Computed values

## Ge3N4 (germanium nitride) [No. 227], on the lattice of Si3N4
HSE06@PBE results
theoretical minimum direct band gap: 4.185 eV

## Sn3GeO8 [No. 71], +1.5% shear strain between [010] and [100]
DFT (PBE) results
elastic strain energy: 0.864 meV/atom
shear stress σ_s: 1.558 GPa

## ScMoMnCo [P4mm]
DFT-LDA results
total magnetic moment per atom: 0.20 μ_B/atom

## CdO [Fm-3m]
DFT-LDA results
V/N: 12.6 Å³/atom
measured: volume 12.95 Å³/atom (diffraction)

## AlN [Fm-3m]
RPBE results
theoretical minimum direct band gap: 5.454 eV
measured: AlN (F-43m): smallest direct gap 5.93 eV (film, spectroscopic ellipsometry)

## PrAlO2S [No. 123], on the lattice of PrTiO2S
DFT (PBE) results
mean nearest-neighbor separation: 2.236 Å
mean distance between the aluminum site and the 4 closest atoms: 1.990 Å

## Fe2PdNi9 [Cmmm]
EAM (force field) results
V/N: 11.4 Å³/atom

## KBeSb [No. 194]
PET-MAD-S 1.6 (machine-learned potential) results
formation energy: -0.37 eV atom⁻¹